Calculated properties

Q: What does HSE06@PBE give for MoSSe (space group P-6m2)?
A: The calculated smallest direct gap is 1.407 eV.

Task: estimate the PBE+D3(BJ) result for wurtzite CdS (space group P63mc) (+1% uniaxial strain along [11-20]).
Answer: energy relative to the unstrained cell 0.342 meV/atom and uniaxial stress, positive in tension 0.435 GPa

Q: What does PET-OMat-S (machine-learned potential) give for Cd₆SSe₂Te₃ (space group #156)?
A: The volume is 32 Å³ per atom.

As measured, Ni (Fm-3m) has a band gap of 0 eV (a metal, no gap).
Task: estimate the AM05 result for fcc Ni (ferromagnetic order).
Answer: calculated band gap 0.0 eV

Task: estimate the DFT (PBE) result for Hf₂Ti₃O₁₀ (space group #166) (using the Hf₂Zr₃O₁₀ cell parameters).
Answer: calculated band gap 1.3 eV

As measured, unstrained AlCu (C2/m) has a volume of 14.03 Å³/atom (diffraction).
Task: estimate the DFT (PBEsol) result for AlCu (space group #187) (-2% [11̄00] uniaxial strain).
Answer: volume 13 Å³ per atom

Task: estimate the DFT (PBEsol) result for RbLaS2 (space group R-3m) (-1.6% uniaxial strain along [0001]).
Answer: energy relative to the unstrained cell 1.252 meV/atom and uniaxial stress, positive in tension -0.796 GPa

Q: What does HSE06@PBE give for a sheet of CdBr2?
A: The ionization potential is 8.1 eV.

Q: What does DFT (PBEsol) give for WSnS₂Te₂ (space group #44) ((100) in-plane biaxial strain of +1%)?
A: The lattice constant a is 6.996 Å, the lattice constant b is 8.381 Å, the lattice constant c is 11.48 Å, the density is 6.134 g/cm³, the mean distance to the nearest neighbour is 2.555 Å and the shortest distance from Sn to its first shell of neighbours is 2.632 Å.

Task: estimate the PET-OMat-S (machine-learned potential) result for LiScSTe (space group #25) ((001) in-plane biaxial strain of -2%).
Answer: lowest optical phonon at the zone centre (negative if imaginary) 85.37 cm⁻¹

Task: estimate the PBE0@PBE result for YInGa₄Al₂N₈ (space group #6) (-1.2% [100] uniaxial strain).
Answer: calculated smallest direct gap 3.334 eV

In the lab, Ir (Fm-3m) shows a bulk modulus of 355 GPa (fcc, 300 K).
Task: estimate the DFT (PBE) result for fcc Ir (space group #225).
Answer: bulk modulus 349 GPa

Q: What does DFT (PBE) give for Ni₅In₄Sn₃ (space group #107)?
A: The net moment is 0.0 μB per atom.

In experiments on unstrained Pt3Ag (Pm-3m), the volume is 14.83 Å³/atom (diffraction).
Q: What does PET-OMat-S (machine-learned potential) give for L12 Pt₃Ag ((110) in-plane biaxial strain of +1%)?
A: The volume is 16 Å³ per atom.

Task: estimate the DFT (PBE) result for Al₃B₃N₅As (space group #38) (remark: doubtful).
Answer: density of states within about 0.4 eV of the Fermi level 0.217 states/eV per atom

Task: estimate the r2SCAN meta-GGA result for Ni₈CO (space group #123) (ferromagnetic order).
Answer: net moment 0.3 μB per atom